PtCuAl (Ama2) | r2SCAN+SOC | formation enthalpy: -0.60 eV atom⁻¹
HfPt₂ (I4/mmm) | PET-OMat-S (machine-learned potential) | cell volume per atom: 17.4 Å3/atom
Zr₃GeO₈ (I4̄2m), +2% biaxial strain in the (110) plane, other dimensions held | r2SCAN meta-GGA | mean distance to the closest neighbouring atom: 1.959 angstrom | smallest first-neighbour distance of germanium: 1.782 angstrom | distance from Ge to its farthest first-shell neighbor: 1.793 angstrom
Sr₃PtO₄ (I4/mmm) | MACE-MPA-0 (machine-learned potential) | cell volume per atom: 16.3 Å3/atom
Li₃CeBi₂ (P3̄m1) | GGA-PBEsol | cell volume per atom: 23.0 Å3/atom [measured: volume = 23.63 Å³/atom (200 K, diffraction)]
BeMgGe₂As₄ (I4̄2m) | HSE06 hybrid DFT | calculated band gap E_g: 0.43 eV
Ca₃SeC₃ (P6̄m2), -1% biaxial strain in the (0001) plane | HSE06 hybrid DFT | calculated band gap E_g: 1.93 eV
La₂Ni₈AlSi (Immm) | r2SCAN meta-GGA | density of states N(E) averaged over approximately E_F ± 0.4 eV: 0.569 states/eV per atom
Mo₄Pt₃Ag (Cmm2) | HSE06 hybrid DFT | calculated band gap E_g: 0.00 eV
CsAlC₂S₃O₃ (P1) | GGA-PBEsol | cell volume per atom: 18.1 Å3/atom
YCoGa₂ (Cmcm) | GGA-PBEsol | lowest zone-centre optic mode frequency (negative when imaginary): 91.93 cm-1
Hf₂Zr₃NbN₆ (P6̄2m) | r2SCAN meta-GGA | calculated band gap E_g: 0.00 eV
Li₂O (lithia) (Fm3̄m), +0.8% uniaxial strain along [110] | GGA-PBEsol | calculated lowest direct band-gap energy E_dir: 5.340 eV
Ba2AuO2Cl (R-3m), +1% biaxial strain in the (11-20) plane | r2SCAN meta-GGA | c-axis lattice parameter: 29.28 angstrom | density: 5.680 g/cm^3 | mean distance to the closest neighbouring atom: 2.416 angstrom | smallest first-neighbour distance of chlorine: 3.349 angstrom | distance from Cl to its farthest first-shell neighbor: 3.830 angstrom | strain component in the direction normal to (112̄0): -0.994 %
ordered Ba₀.₅Ca₀.₅F (R3̄m), +1.6% uniaxial strain along [11-20] | r2SCAN meta-GGA | c-axis lattice parameter: 18.84 angstrom | density: 3.378 g/cm^3 | mean distance to the closest neighbouring atom: 2.355 angstrom | smallest first-neighbour distance of calcium: 2.245 angstrom | distance from Ca to its farthest first-shell neighbor: 2.245 angstrom | mean lateral strain ε_lat: -0.499 %
RhAs (rhodium monoarsenide) (P6₃/mmc) | r2SCAN+SOC | density of states N(E) averaged over approximately E_F ± 0.2 eV: 0.571 states/eV per atom | mean Fermi speed: 5.994 10⁵ m/s
Ba₂ZrPdO₆ (Fm3̄m) | r2SCAN meta-GGA (remark: doubtful) | electron effective mass m*: 0.38 m₀
HfTaPt₁₀ (C2/m), -2% biaxial strain in the (001) plane | CHGNet 0.3.0 (machine-learned potential) | elastic strain energy: 3.702 meV per atom | direction-averaged in-plane stress σ_ip (positive for tension): -1.722 GPa
CaLi2Zn2 (I4/mmm) | PET-OMat-S (machine-learned potential) (remark: without LO-TO splitting) | ω_max(Γ): 346 cm-1
V₂Ni₃Pd (Pmm2) | SevenNet-0 (machine-learned potential) | isotropic shear modulus μ (Hill approximation): 53.09 GPa | modulus of elasticity (Hill average): 146.4 GPa | highest zone-center phonon frequency of the computed cell: 254.3 cm-1 | ν_H: 0.379 | longitudinal wave speed c_L in a polycrystal: 5.569 km s⁻¹ | S-wave velocity of the polycrystalline material: 2.460 km s⁻¹
WNb (Fd3̄m) | r2SCAN meta-GGA | density of states N(E) averaged over approximately E_F ± 0.2 eV: 0.687 states/eV per atom | mean Fermi speed: 6.899 10⁵ m/s | intraband plasma frequency ω_p (isotropic average): 7.979 eV | orientationally averaged ρλ figure of merit: 6.718 10⁻¹⁶ Ω m²
Co₄P₄SeS₃ (R3), +1.2% biaxial strain in the (10-10) plane | r2SCAN meta-GGA | static dielectric constant κ: 21.4
body-centered tetragonal zinc(II) oxide, +2.4% uniaxial strain along [001] | GW (G₀W₀@PBEsol) | calculated band gap E_g: 2.24 eV [measured: unstrained ZnO (wurtzite, P63mc): band gap = 3.2 eV]
NaAlSe₂ (C2/c) | HSE06 hybrid DFT | a: 8.753 angstrom | lattice parameter b: 9.352 angstrom | c-axis lattice parameter: 6.229 angstrom | density: 3.370 g/cm^3 | mean distance to the closest neighbouring atom: 2.536 angstrom | lattice parameter β (conventional cell): 126.5 °
Ba₃PtAu₂Sb₃ (R32) | PET-OMat-S (machine-learned potential) | formation enthalpy: -0.91 eV atom⁻¹
TiRe (Pm-3m) | r2SCAN meta-GGA | cell volume per atom: 15.0 Å3/atom [measured: volume = 14.95 Å³/atom (diffraction)]
Nb₄N₄SO₃ (P1) | evGW@r2SCAN | calculated band gap E_g: 1.95 eV
Zn3CdS2Se2 (Cm) | vdW-DF2 | orientationally averaged effective hole mass (harmonic average): 0.230 m₀ | isotropic shear modulus μ (Hill approximation): 21.26 GPa | modulus of elasticity (Hill average): 55.65 GPa | highest zone-center phonon frequency of the computed cell: 268.1 cm-1 | Cd₂SSe–Zn₂SSe mixing energy (Cm endmembers as reference): 7.586 meV per atom | ν_H: 0.309
CdFeSn (P4/nmm) | rVV10 | density of states N(E) averaged over approximately E_F ± 0.4 eV: 0.920 states/eV per atom | isotropic shear modulus μ (Hill approximation): 22.36 GPa | modulus of elasticity (Hill average): 59.72 GPa | highest zone-center phonon frequency of the computed cell: 202.6 cm-1 | largest on-site spin moment: 2.199 Bohr magnetons | ν_H: 0.335
Ba3CoO6 (C2/m), on the lattice of Ba3IrO6 | GGA-PBEsol (remark: without LO-TO splitting) | ω_max(Γ): 604 cm-1
BaSrCa₂Bi₂O (I4mm) | vdW-DF3-opt2 | lowest zone-centre optic mode frequency (negative when imaginary): 52.17 cm-1
Lu₂Sn₂O₇ (lutetium stannate) (C2/m) | HISS (remark: without LO-TO splitting) | ω_max(Γ): 946 cm-1